In the lab, C5H7N11O6 (P-1) at ambient pressure shows a volume of 9.97 Å³/atom (150 K, diffraction). Calculations on C$_{5}$H$_{7}$N$_{11}$O$_{6}$ (#2) (P = 1 GPa) with r2SCAN+D3(BJ) yield an atomic volume of 9.2 Å3/atom.
With PET-OMat-S (machine-learned potential), we obtain for Mo$_{2}$CrRuN$_{4}$ (#156) (P3m1 ordering, 4% unlike pairs) a maximum zone-centre phonon frequency ω$_{max}$ of the modelled cell of 642.3 cm⁻¹ and a configurational energy relative to the ordered P-3m1 structure containing 18% unlike pairs of 26.27 meV atom⁻¹.
Calculations on Cu$_{2}$CdSiS$_{3}$Se (#8) with PBEsol yield an atomic volume of 19.5 Å3/atom.
Experimentally, Co0.75Se (alloy, γ) has a formation enthalpy of -71.4 kJ/mol (873 K result recalculated to 298 K with estimated heat capacity, isopiestic vapour pressure). Calculations on bornhardtite (Co$_{3}$Se$_{4}$) with r²SCAN yield an E$_{f}$ of -0.27 eV/atom.
With PBEsol+SOC, we obtain for Zr$_{5}$FeZn$_{4}$ (#123) a calculated VBM–CBM gap of 0.00 eV.
Calculations on Tl$_{4}$MoS$_{4}$ (#215) with r²SCAN (remark: doubtful) yield a lowest Γ-point phonon frequency excluding acoustic modes (imaginary reported as negative) of 15.75 cm⁻¹.
With HSE06, we obtain for AuBiAs (#198) a lowest Γ-point phonon frequency excluding acoustic modes (imaginary reported as negative) of 39.53 cm⁻¹.
Calculations on L12 TiPd$_{3}$ with mBEEF yield a mean density of states in a window of roughly ±0.2 eV centred on E$_{F}$ of 0.409 states/eV per atom and a mean Fermi velocity ⟨v$_{F}$⟩ of 2.475 10⁵ m/s.
Calculations on KReBr$_{6}$ (#148) (-3% biaxial strain in (0001), no Poisson relaxation) with LDA yield a total magnetic moment per atom of 0.25 μB per atom.
With MACE-MPA-0 (machine-learned potential), we obtain for Sr2Ti3O8 (C2/m) a lowest Γ-point phonon frequency excluding acoustic modes (imaginary reported as negative) of -81.95 cm⁻¹.
Calculations on CsIO$_{3}$ (#160) (-0.8% (0001) biaxial strain) with r²SCAN yield a lowest Γ-point phonon frequency excluding acoustic modes (imaginary reported as negative) of 80.87 cm⁻¹.
In the lab, Cu3Au (Pm-3m) shows a C11 of 187 GPa (L1_2, single crystal, 298 K), a C12 of 138.3 GPa (single crystal) and a C44 of 66.3 GPa (single crystal). In the lab, Cu3Au (fcc, Fm-3m) shows a Young's modulus of 114.74 GPa (polycrystal). With PBEsol, we obtain for auricupride (Cu$_{3}$Au) a mean density of states in a window of roughly ±0.2 eV centred on E$_{F}$ of 0.289 states/eV per atom, a Hill shear modulus of 54.71 GPa, an isotropic Young's modulus in the Voigt–Reuss–Hill (VRH) scheme of 148.1 GPa, a c$_{11}$ of 210.9 GPa, a c$_{12}$ of 146.8 GPa and a c$_{44}$ of 78.24 GPa.
With TM, we obtain for Sr3Ga3Ge2TaO14 (P321) an electron band mass of 0.41 m₀.
With LAK, we obtain for NaScTe$_{2}$ (#166) an atomic volume of 30.0 Å3/atom.
In experiments on Mn4Si7 (P-4c2), the band gap is 0.6 eV (from intrinsic conduction above 500 C, compositions MnSi1.73 to MnSi1.75). With HSE06, we obtain for Mn$_{4}$Si$_{7}$ (#116) a calculated VBM–CBM gap of 1.49 eV.
Calculations on WNi$_{2}$ (#12) with HISS yield a calculated VBM–CBM gap of 0.00 eV.
Calculations on ordered SnCd$_{0.5}$Hg$_{0.5}$S$_{2}$ (#10) with r²SCAN yield a mean density of states in a window of roughly ±0.2 eV centred on E$_{F}$ of 0.159 states/eV per atom.
Calculations on Rb2Na2AuBr2Cl (P2/m) with HSE06 (remark: doubtful) yield a hole effective mass (harmonic mean over directions) of 0.990 m₀.
With r2SCAN+SOC, we obtain for ScAlSi2 (P-3m1) a calculated VBM–CBM gap of 0.00 eV.
With r2SCAN-L, we obtain for Pd2CuSn (Pmmn) (remark: doubtful: it includes the strain energy of another functional's geometry) an E$_{f}$ of -0.35 eV/atom.
With rev-vdW-DF2, we obtain for VTiNbS$_{6}$ (#8) (uniaxial [010] strain of -0.75%) a lattice constant a of 17.05 Å, a lattice parameter b of 3.253 Å, a c-axis length of 6.230 Å, a mass density of 3.875 g cm⁻³, a mean nearest-neighbour distance of 2.409 Å and a minimum first-shell distance around Ti of 2.406 Å.
With MACE-MPA-0 (machine-learned potential), we obtain for Ir$_{4}$Al$_{5}$ (#2) a bulk modulus K of 176 GPa.
With PBEsol, we obtain for ordered FeNi$_{6}$In$_{0.5}$Ga$_{0.5}$ (#139) an E$_{f}$ of -0.13 eV/atom.
With r2SCAN+SOC, we obtain for RbRaF$_{6}$ (#147) an E$_{f}$ of -2.20 eV/atom.
With r2SCAN+D3(BJ), we obtain for C3H3BrN2O3 (P21/m) (+0.5% biaxial strain in the (001) plane) (remark: doubtful) a hole effective mass (harmonic mean over directions) of 2.839 m₀.
With optB88-vdW, we obtain for MnFe2Pt2Co5 (P4mm) (remark: doubtful: it includes the strain energy of another functional's geometry) an E$_{f}$ of -0.01 eV/atom.
Calculations on KCdGeO3F (P-6m2) with LDA (remark: doubtful: it includes the strain energy of another functional's geometry) yield an E$_{f}$ of -1.57 eV/atom.
Calculations on Sc$_{5}$Cu$_{4}$Al (#123) with LDA yield a mean density of states in a window of roughly ±0.2 eV centred on E$_{F}$ of 0.743 states/eV per atom.
Calculations on SnSO$_{3}$ (#11) with AM05 yield a calculated VBM–CBM gap of 2.80 eV.
With HSE12s, we obtain for C$_{9}$H$_{6}$FNO$_{3}$Se (#2) (lattice fixed to that of C$_{9}$H$_{6}$FNO$_{3}$S) (remark: doubtful) a hole effective mass (harmonic mean over directions) of 3.344 m₀.
Calculations on PbSnBeSe$_{3}$ (#11) with SevenNet-0 (machine-learned potential) (remark: without LO-TO splitting) yield a highest phonon wavenumber at q = 0 (without LO–TO splitting) of 492 cm⁻¹.
With TM, we obtain for Ti$_{3}$Se$_{5}$ (#15) a mean density of states in a window of roughly ±0.4 eV centred on E$_{F}$ of 0.689 states/eV per atom.